C6H2Cl4InN2S4 (Cmcm): calculated and measured properties

Volume. Calculations give 16.83 Å³/atom with r²SCAN+rVV10. In the lab it is 17.37 Å³/atom (298 K, diffraction).